compound	space group	case	theory	remark	result	experiment
monoclinic Rb2PbSn2Se4	C2/m	-	SOGGA11-X	-	computed band gap 2.5 eV	-
SnSiAs2	I-42d	-	DFT (PBEsol)	-	formation energy 0.1 eV per atom	-
triclinic Mg2SiGeO6	P1	uniaxial strain ∥ [001]: +1.5%	GLLB-SC	-	computed smallest direct gap 2.927 eV	-
Cu3Au-type PtNi3	-	+2% biaxial strain in (111), no Poisson relaxation	DFT (r2SCAN)	-	density of states within about 0.2 eV of the Fermi level 1.192 states/eV per atom; mean Fermi velocity 2.971 10⁵ m/s; spin polarisation near the Fermi level -74.10 %; largest spin moment on one atom 0.944 μB	-
tetragonal MgAu5P	P4/mmm	-	OFR2	-	formation energy -0.1 eV per atom	-
tetragonal K3In2Br5	I4/mmm	-	MS0	doubtful: it includes the strain energy of another functional's geometry	formation energy -1.4 eV per atom	-
hexagonal ordered ScP0.5As0.5	P6_3/mmc	-	DFT (LDA)	-	density of states within about 0.2 eV of the Fermi level 0.174 states/eV per atom	-
Cr4ZrSe8	P-3m1	spins ferromagnetic	DFT (PBEsol)	-	density of states within about 0.4 eV of the Fermi level 0.428 states/eV per atom; spin polarisation near the Fermi level 52.18 %; largest spin moment on one atom 2.739 μB	-
tetragonal Fe2InSi	P4/mmm	-	DFT (PBEsol)	-	elastic constant C12 118.6 GPa; elastic constant C13 104.8 GPa; elastic constant C33 178.7 GPa; elastic constant C44 90.74 GPa; largest spin moment on one atom 0.775 μB; Poisson's ratio (Hill average) 0.273	-
orthorhombic RhAu4	Immm	-	PBEsol+DMFT	-	largest lasting moment of a d shell in the paramagnet 0.296 μB; largest instantaneous moment of a d shell 1.241 μB; mass enhancement of the quasiparticles 1.323	-
tetragonal TaW4Mo5	P4/mmm	-	DFT (PBEsol)	-	refractive index at 193 nm 0.953	-
tetragonal Y4LuP5	I4/m	-	DFT (r2SCAN)	-	volume 23 Å³ per atom	-
monoclinic HgInAs	C2/m	uniaxial strain ∥ [001]: +1.2%	MGGAC	-	computed band gap 0.0 eV	-
alpha-Ga4GeO8	-	-	N12	-	computed smallest direct gap 2.531 eV	-
La2Ag3Al4Ge	P-4m2	-	DFT (PBEsol)	-	volume 21 Å³ per atom	-
rhombohedral LuBiC3N6	R3	+2% biaxial strain in (0001), no Poisson relaxation	DFT (PBEsol)	-	hole mass (harmonic mean over directions) 1.437 m_e; energy relative to the unstrained cell 4.263 meV/atom; mean in-plane stress, positive in tension 2.272 GPa	-
K2CdGeSe3S	Cmm2	-	Hartree-Fock	doubtful: it includes the strain energy of another functional's geometry	energy relative to the Cm order 0.987 meV/atom	-
rhombohedral Ni6Se	R-3m	-	DFT (PBEsol)	-	density of states within about 0.2 eV of the Fermi level 1.131 states/eV per atom	-
tetragonal krypton(II) fluoride	P4_2/mnm	at 4 GPa	optPBE-vdW	doubtful: it includes the strain energy of another functional's geometry	enthalpy relative to the I4/mmm structure 36.73 meV/atom	-
rhombohedral CS14	R-3m	-	rVV10	-	lowest optical phonon at the zone centre (negative if imaginary) 34.87 cm⁻¹	-
monoclinic MgCd4S3Se2	C2/m	-	PET-OMat-S (machine-learned potential)	-	bulk modulus 67 GPa	-
monoclinic Ba3Zn2Pb2Ge2	Cm	-	MACE-MPA-0 (machine-learned potential)	-	lowest optical phonon at the zone centre (negative if imaginary) 30.02 cm⁻¹	-
CoNi3Sn2	P-3m1	-3.6% biaxial strain in the (0001) plane, other dimensions held	HISS	-	density of states within about 0.2 eV of the Fermi level 0.402 states/eV per atom	-
NbRu	Pm-3m	on the lattice of VRu	PET-OMat-S (machine-learned potential)	-	bulk modulus 465 GPa	-
Zr3O	R-3c	-	DFT (PBEsol)	-	volume 17 Å³ per atom	volume = 17.83 Å³/atom (diffraction)
tetragonal Nb2MoCu	P4/mmm	-	LAK	-	density of states within about 0.2 eV of the Fermi level 0.805 states/eV per atom; mean Fermi velocity 3.578 10⁵ m/s	-
tetragonal Ca2Pt4AgSb3	P-4m2	-	DFT (LDA)	doubtful	density of states within about 0.2 eV of the Fermi level 0.421 states/eV per atom	-
tetragonal Hf4ZrN4	I4/m	-	TM	-	formation energy -1.7 eV per atom	-
orthorhombic Mo3Co3Pt2	Pmm2	-	DFT (PBEsol)	-	magnetic moment 0.6 μB per atom	-
MnTi2Se4	C2/m	spins parallel	WC	-	volume 19 Å³ per atom	-
orthorhombic Ti2VSn	Cmcm	-	DFT (r2SCAN)	-	density 6.502 g/cm³; mean distance to the nearest neighbour 2.703 Å; lattice constant a 6.129 Å; lattice constant b 9.584 Å; lattice constant c 4.615 Å; mean distance from the V site to its 14 nearest neighbours 2.970 Å	-
hexagonal AuRhS2	P6_3/mmc	-	hybrid DFT (HSE06)	-	computed band gap 1.6 eV	-